DFT results

DFT-r2SCAN predicts that SnInCuTe4 in No. 82 has a calculated band gap of 0.6 eV.
DFT-HSE06 gives Sn2Zn2MgSe5 in No. 160 a calculated band gap of 0.0 eV.
M05 gives L-Mg2NF a calculated band gap of 4.7 eV.
DFT-r2SCAN gives CaGa2Sb2O7 in R32 a calculated band gap of 3.6 eV.
DFT-r2SCAN predicts that Ti2V2NiZn in I-4m2 has a calculated band gap of 0.0 eV.
DFT-HSE06 gives strontium chromate in No. 141 (using the CaCrO4 cell parameters) a calculated band gap of 3.7 eV. As measured, unstrained SrCrO4 (P21/c) has a band gap of 2.44 eV.
DFT-HSE06 predicts that Fe2CeSi2 in No. 139 has a calculated band gap of 0.0 eV.
DFT (LDA) predicts that NaAg4Cl5 in I4/mmm (+1.5% uniaxial strain along [001], other dimensions held) has a calculated band gap of 0.7 eV.
DFT-PBEsol predicts that CaPt3Cu2 in P6/mmm (on the lattice of BaPt3Cu2) has a calculated band gap of 0.0 eV.
DFT-HSE06 predicts that Sn5STe4 in No. 12 (using the Pb5STe4 cell parameters) has a calculated band gap of 0.3 eV.
DFT-HSE06 predicts that AuAgNb10 in No. 12 has a calculated band gap of 0.0 eV.
MS-PBEl predicts that PtLaMg in No. 129 has a calculated band gap of 0.0 eV.
OFR2 gives Al2IrRu3Ti2 in No. 123 a calculated band gap of 0.0 eV.
r2SCAN+rVV10 gives zirconium diselenide in No. 166 (pressure: 3 GPa) a calculated band gap of 0.2 eV. As measured, ZrSe2 (P-3m1) at ambient pressure has a band gap of 1.2 eV.
DFT-HSE06 gives AuNa4Br2Cl in No. 10 a calculated band gap of 2.9 eV.
sX-LDA gives Bi2Sn2Mg in No. 36 a calculated band gap of 0.0 eV.
r2SCAN+rVV10 gives β-WB in Cmcm (+2.4% uniaxial strain along [010], other dimensions held) a calculated band gap of 0.0 eV. Experiment gives unstrained WB (Cmcm) a band gap of 0 eV (a metal, no gap).
BEEF-vdW gives TaNbSi2C4 in No. 156 (-1.6% [11-20] uniaxial strain) a calculated band gap of 0.0 eV.
DFT-HSE06 predicts that K4InI3Br2 in C2/m (+1% uniaxial strain along [010]) has a calculated band gap of 3.4 eV.
r2SCAN50+SOC predicts that rhombohedral LaAlO3 in R-3c (+1.2% uniaxial strain along [1-100]) has a calculated band gap of 8.3 eV. Experiment gives unstrained LaAlO3 (perovskite, R-3c) a band gap of 5.6 eV.
DD-RSH-CAM predicts that BiScO3 in R3c has a calculated band gap of 5.0 eV.
DFT-r2SCAN predicts that BaAuMg2Si in I4mm has a calculated band gap of 0.0 eV.
HISS predicts that beryllium selenide in No. 129 (-0.5% [100] uniaxial strain) has a calculated band gap of 3.9 eV. As measured, unstrained BeSe (F-43m) has a band gap of 4.2 eV.
DFT-HSE06 gives Zn4Sr3 in No. 71 a calculated band gap of 0.0 eV.